{"formula": "TiO2-II", "sg": "Pbcn", "xc": "GW (G₀W₀@PBE)", "calculated Eg [eV]": 4.1, "experimental value": "TiO2 (Pbcn): band gap = 3.18 eV (powder, nanostructure, valence-loss EELS and UV-VIS diffuse reflectance)"}
{"formula": "Ni2Sb2SrTi", "sg": "No. 160", "xc": "MS2", "calculated Eg [eV]": 0.0}
{"formula": "Hf2O9SnSr3", "sg": "No. 123", "case": "under an applied pressure of 7.5 GPa", "xc": "LAK", "calculated Eg [eV]": 4.6}
{"formula": "GeHfO4", "sg": "No. 65", "xc": "GW (G₀W₀@PBE)", "calculated Eg [eV]": 3.4}
{"formula": "ZrWN2", "sg": "P-6m2", "case": "+2% uniaxial strain along [0001]", "xc": "DFT (PBE)", "calculated Eg [eV]": 0.0}
{"formula": "Zr4Al2CO", "sg": "P-3m1", "xc": "optB88-vdW", "calculated Eg [eV]": 0.0}
{"formula": "Al2O6SnZn", "sg": "No. 164", "case": "+1% (0001) biaxial strain", "xc": "B3LYP", "calculated Eg [eV]": 0.3}
{"formula": "cubic CsPbBr3", "sg": "Pm-3m", "case": "+1.5% biaxial strain in the (001) plane, other dimensions held", "xc": "DFT (PBEsol)", "calculated Eg [eV]": 1.3}
{"formula": "VAlSe3", "sg": "R32", "xc": "LAK", "calculated Eg [eV]": 0.0}
{"formula": "orthorhombic indium monosulfide", "sg": "No. 58", "case": "shear strain of +3% between the [100] and [001] directions", "xc": "PW91", "calculated Eg [eV]": 0.9, "experimental value": "unstrained InS (orthorhombic, Pnnm): band gap = 2.11 eV (single crystal, 10 K, optical absorption)"}
{"formula": "Al6Cu3IrRu4", "sg": "No. 38", "case": "shear strain of +3% between the [001] and [010] directions", "xc": "r2SCAN meta-GGA", "calculated Eg [eV]": 0.0}
{"formula": "Cd2CrGe2", "sg": "No. 44", "xc": "DFT (PBEsol)", "calculated Eg [eV]": 0.0}
{"formula": "AsO10PSb2", "sg": "No. 5", "case": "uniaxial strain ∥ [001]: +1.5%, transverse dimensions constant", "xc": "HSE06@PBE", "calculated Eg [eV]": 3.6}
{"formula": "AlGa5Se6", "case": "nanosheet", "xc": "DFT (PBEsol)", "calculated Eg [eV]": 1.9}
{"formula": "GeSb", "sg": "F-43m", "xc": "DFT (PBE)", "calculated Eg [eV]": 0.0}
{"formula": "S2Se4Sn3", "sg": "No. 12", "case": "+1.5% (100) biaxial strain", "xc": "optB88-vdW", "calculated Eg [eV]": 0.4}
{"formula": "LaScBiAlO6", "sg": "R3", "xc": "HSEsol", "calculated Eg [eV]": 3.5}
{"formula": "SiO2", "sg": "P6222", "case": "-3.6% uniaxial strain along [1-100], other dimensions held", "xc": "DFT (PBEsol)", "calculated Eg [eV]": 5.6, "experimental value": "unstrained SiO2 (amorphous, fused silica): band gap = 9.0 eV (298 K)"}
{"formula": "B3 beryllium selenide", "case": "-1.2% [111] uniaxial strain", "xc": "GW (G₀W₀@LDA)", "calculated Eg [eV]": 3.4, "experimental value": "unstrained BeSe (adamantine, F-43m): band gap = 4.3 eV (300 K)"}
{"formula": "AgCs4LiO8V2", "sg": "No. 8", "xc": "DFT (PBEsol)", "calculated Eg [eV]": 3.1}
{"formula": "CdMg2O6Zn3", "sg": "No. 156", "case": "+1.2% (11-20) biaxial strain", "xc": "HSE03", "calculated Eg [eV]": 2.6}
{"formula": "Ca2AsCl", "sg": "P3m1", "case": "-1.5% biaxial strain in the (0001) plane", "xc": "PBE+D3", "calculated Eg [eV]": 1.9}
{"formula": "LuN3Sc2", "sg": "No. 71", "case": "+1.6% [001] uniaxial strain", "xc": "DFT (PBE)", "calculated Eg [eV]": 0.0}
{"formula": "O8Si3Ti", "sg": "No. 156", "case": "+1.5% (10-10) biaxial strain", "xc": "r2SCAN meta-GGA", "calculated Eg [eV]": 4.6}